Within PET-OMAD-S (machine-learned potential), trigonal TiSiC$_{2}$ [#156] (under biaxial strain of +2.4% in the (0001) plane) is found to have a volume of 11.8 Å³/atom.
Ga3AlAs4 [Amm2] (+4.5% shear strain between [100] and [010]) was studied in GFN1-xTB (tight binding) (remark: without LO-TO splitting), where its top optical phonon equals 317 cm-1.
Within DFT-PBEsol, monoclinic Si$_{5}$GeN$_{8}$ [#6] (under biaxial strain of -2.4% in the (100) plane) is found to have a volume of 10.5 Å³/atom.
Within GFN1-xTB (tight binding), rhombohedral B$_{6}$N$_{5}$P [#155] (remark: without LO-TO splitting) is found to have a top optical phonon of 1376 cm-1.
ScNbO4 [Cmc21] was studied in DFT-r2SCAN (remark: doubtful), where its hole mass (harmonic mean over directions) equals 1.673 m_e.
cubic Rb$_{2}$CrF$_{6}$ [#225] was studied in DFT-PBEsol (remark: doubtful: the average over energy may be far from the value at the Fermi level itself, and can even change the other way), where its density of states within about 0.2 eV of the Fermi level equals 0.832 states/eV per atom.
3R-niobium disulfide was studied in optB88-vdW, where its volume equals 19.9 Å³/atom.
Within DFT-PBE, rhombohedral Zn$_{2}$HfSnO$_{6}$ [#146] (under biaxial strain of -1.6% in the (10$\bar{1}$0) plane) is found to have a mean electron mass of 0.29 m_e.
Within MACE-MPA-0 (machine-learned potential), tetragonal In$_{2}$PAs [#115] (shear strain of +3% between the [110] and [001] directions) is found to have an energy relative to the unstrained cell of 2.699 meV/atom and a shear stress of 1.030 GPa.
Within DFT (LDA), orthorhombic Sn$_{2}$PbSi$_{5}$ [#35] is found to have a density of states within about 0.2 eV of the Fermi level of 0.063 states/eV per atom.
Within DFT-PBE, CuPt-ordered GaAlAs$_{2}$ (under biaxial strain of +1.2% in the (0001) plane) is found to have an energy relative to the unstrained cell of 2.957 meV/atom and a mean in-plane stress, positive in tension of 1.709 GPa.
Within DFT-PBEsol, TiGe2O6 [C2] is found to have a volume of 15.2 Å³/atom.
Within DFT-PBE, cubic AgGaSi [#216] is found to have a bulk modulus of 69 GPa.
Within PBE+D3, orthorhombic In$_{2}$GaP$_{2}$As [#44] (under biaxial strain of +0.75% in the (001) plane) is found to have a volume of 25.4 Å³/atom.
Within SevenNet-0 (machine-learned potential), Cs2IBr [P4/mmm] is found to have an elastic constant C44 of 2.73 GPa.
Within PW91, orthorhombic PbGeSSe [#26] is found to have a hole mass (harmonic mean over directions) of 0.479 m_e.
trigonal AlGa$_{2}$N$_{3}$ [#164] was studied in PBE0, where its theoretical smallest direct gap equals 4.534 eV. Measurements on AlGa2N3 (alloy, P63mc) find a band gap of 4.09 eV (film, photoluminescence peak).
NbZrTi2O8 [Pmm2] was studied in MACE-MPA-0 (machine-learned potential) (remark: without LO-TO splitting), where its top optical phonon equals 667 cm-1.
CoPtPdNi [Pmmm] was studied in RPBE, where its net moment equals 0.85 μB/atom.
Within DFT-PBEsol, Si5C4Ge [P3m1] is found to have a density of states within about 0.2 eV of the Fermi level of 0.186 states/eV per atom.
tetragonal SiNbN$_{2}$ [#141] was studied in PET-OMAD-S (machine-learned potential), where its energy of formation equals -0.55 eV/atom.
hexagonal Nb$_{2}$MoN$_{3}$ [#187] (uniaxial strain ∥ [1$\bar{1}$00]: +1.5%) was studied in DFT-r2SCAN, where its density of states within about 0.4 eV of the Fermi level equals 0.355 states/eV per atom, its energy relative to the unstrained cell equals 3.781 meV/atom and its uniaxial stress, positive in tension equals 7.290 GPa.
WReSe3Te [P3m1] was studied in PBE+D3(BJ), where its density equals 9.677 g/cm³, its mean distance to the nearest neighbour equals 2.560 Å, its lattice constant a equals 3.381 Å, its lattice constant c equals 12.73 Å and its mean distance from the Re site to its 6 nearest neighbours equals 2.516 Å.
Within DFT-PBE, Pt2GeSi [Pmc21] (-4.5% uniaxial strain along [010]) is found to have a longest distance from Ge to its first shell of neighbours of 3.022 Å and a mean transverse strain of 1.695 %.
hexagonal Ge$_{3}$Si [#186] was studied in DFT-PBEsol, where its lowest optical phonon at the zone centre (negative if imaginary) equals 49.83 cm⁻¹.
Within DFT-PBE, an atomically thin sheet of SnGeSb$_{4}$Te$_{8}$ (-1.6% in-plane uniaxial strain perpendicular to the shortest lattice vector) (remark: doubtful) is found to have an electron affinity of 4.82 eV.
8H-zinc sulfide (under biaxial strain of -1.6% in the (0001) plane) was studied in DFT-r2SCAN, where its hole mass (harmonic mean over directions) equals 0.468 m_e, its energy relative to the unstrained cell equals 5.263 meV/atom and its mean in-plane stress, positive in tension equals -2.659 GPa. In the lab, unstrained ZnS (phase not stated) shows a hole mass of 0.59 m_e.
rhombohedral InSbSe$_{2}$Te [#160] (under biaxial strain of -2% in the (0001) plane) was studied in GW (G0W0 from PBE) (remark: doubtful: the step to a band edge, which was taken from another method's bands, may not hold here), where its theoretical band gap equals 0.30 eV.
Within MACE-MPA-0 (machine-learned potential), Mg2Zn3Se5 [R3m] is found to have an energy of formation of -0.93 eV/atom.
Si4Ge3Sn [P3m1] was studied in DFT-PBEsol, where its volume equals 22.7 Å³/atom.
trigonal ScGe$_{2}$SbTe$_{5}$ [#156] was studied in rVV10 (remark: without LO-TO splitting), where its top optical phonon equals 219 cm-1.
MoW2S9 [Cmmm] (at 2 GPa) was studied in DFT-r2SCAN, where its density of states within about 0.4 eV of the Fermi level equals 0.547 states/eV per atom.